With r²SCAN+rVV10, we obtain for Cl$_{6}$Cs$_{2}$NaNp [Fm-3m, no. 225] a theoretical E$_{g}$ of 1.90 eV. Calculations on Ni$_{2}$Se$_{3}$Tl [P-6m2, no. 187] with r2SCAN meta-GGA yield a site magnetic moment (max.) of 0.95 Bohr magnetons, a magnetic polarization J of 0.00 T, an unsigned degree of spin polarisation at E$_{F}$ of 0.0 % and a magnetic energy difference ΔE = E$_{other}$ − E$_{FM}$ (lowest-energy other order) of -100 meV per magnetic atom. Calculations on Ca3Fe5O12 [R3] with r²SCAN+U yield a net magnetic moment μ of 0.60 μB/atom. With HSE06 hybrid DFT, we obtain for RbS$_{3}$Ta [P6$_{3}$mc, no. 186] a theoretical E$_{g}$ of 0.97 eV. Calculations on Cl$_{6}$ReRu [Pnnm, no. 58] with r²SCAN+rVV10 yield an E$_{f}$ of -0.82 eV per atom. With DFT (PBE), we obtain for Cu$_{4}$MgZr$_{3}$ [R-3m, no. 166] a shear modulus of elasticity of 34 GPa and a Young's modulus E of 92 GPa. Calculations on alpha-strontium manganese trioxide [P6$_{3}$/mmc, no. 194] (transition: Néel) with r²SCAN linear response yield a mean-field Néel temperature T_N from linear-response theory of 379 K, a Weiss temperature from linear-response exchange parameters of -420 K, a width of the magnon spectrum calculated by linear response of 67 meV and a spin-wave velocity v$_{sw}$ from linear-response theory of 19.7 km s⁻¹. Calculations on Al$_{3}$C$_{3}$Lu [P6$_{3}$/mmc, no. 194] with r2SCAN meta-GGA yield a net magnetic moment μ of 0.00 μB/atom. With r²SCAN, on the structure from r²SCAN+rVV10, of the electrons alone, we obtain for Cl$_{2}$IO$_{3}$Y$_{3}$ [C2/m, no. 12] a r2SCAN refractive index of 1.943 and a r2SCAN birefringence of 0.143. With DFT (PBEsol), we obtain for Bi$_{2}$Pd [Pnnm, no. 58] (compare: structure) a GGA-PBEsol atomic volume of 26.07 A^3/atom and an E$_{f}$ (PBEsol) of -0.220 eV per atom. Experimentally, Bi2Pd (I4/mmm) has a volume of 24.46 Å³/atom (diffraction). Calculations on Cr$_{4}$Cs$_{3}$O$_{12}$ [R3, no. 146] with r²SCAN+rVV10 yield a site magnetic moment (max.) of 2.40 Bohr magnetons, a magnetic polarization J of 0.00 T and a magnetic energy difference ΔE = E$_{other}$ − E$_{FM}$ (lowest-energy other order) of -3 meV per magnetic atom. With r2SCAN meta-GGA, we obtain for Ag2ZnFeO4 [P2/m] (remark: the magnetic order is undecided) a net magnetic moment μ of 0.50 μB/atom. With PBE0, we obtain for Engel's salt (KMgH$_{9}$C$_{2}$O$_{10}$) a theoretical E$_{g}$ of 7.56 eV. Calculations on Cr$_{2}$O$_{11}$S$_{2}$ [P-1, no. 2] with r²SCAN+U yield a site magnetic moment (max.) of 0.78 Bohr magnetons, a magnetic polarization J of 0.00 T and a magnetic energy difference ΔE = E$_{other}$ − E$_{FM}$ (lowest-energy other order) of -60 meV per magnetic atom. With r2SCAN meta-GGA, we obtain for O$_{12}$Sc$_{6}$U [R-3, no. 148] a crystallographic density D$_{x}$ of 5.14 g/cm³, a decomposition energy (negative if stable) of 6 meV/atom and a cohesive energy of the solid of 7.09 eV per atom. Calculations on PbF4 [I41/amd] with r2SCAN meta-GGA yield a net magnetic moment μ of 0.00 μB/atom. Calculations on CsSe$_{3}$Ta [P6$_{3}$mc, no. 186] with DFT (PBE) yield a crystallographic density D$_{x}$ of 5.59 g/cm³, a decomposition energy (negative if stable) of 8 meV/atom and a cohesive energy of the solid of 4.34 eV per atom. With r²SCAN+U+rVV10, we obtain for Br$_{8}$K$_{2}$Mn$_{3}$ [R-3m, no. 166] a crystallographic density D$_{x}$ of 3.62 g/cm³ and a decomposition energy (negative if stable) of 35 meV/atom. With DFT (PBE), we obtain for Cl$_{5}$Eu$_{4}$H$_{3}$ [P-42m, no. 111] a net magnetic moment μ of 2.33 μB/atom. Calculations on PdF4 [I-4] with r2SCAN meta-GGA yield a crystallographic density D$_{x}$ of 4.29 g/cm³, a decomposition energy (negative if stable) of 41 meV/atom and a cohesive energy of the solid of 2.84 eV per atom. With r2SCAN meta-GGA, we obtain for Co5Be4P [R-3m] a V/N of 8.7 A^3/atom. With HSE06 hybrid DFT, we obtain for Br$_{5}$Cs$_{2}$ISn$_{2}$ [Pmc2$_{1}$, no. 26] a theoretical E$_{g}$ of 1.13 eV. Experimentally, Br5Cs2ISn2 (alloy, Pm-3m) has a band gap of 1.71 eV (diffuse reflectance). With r²SCAN+U+rVV10, we obtain for I$_{3}$TlV [P6$_{3}$/mmc, no. 194] an E$_{f}$ of -0.69 eV per atom. With HSE06 hybrid DFT, we obtain for LaO$_{11}$Sr$_{2}$Ta$_{3}$ [Immm, no. 71] a theoretical E$_{g}$ of 4.58 eV.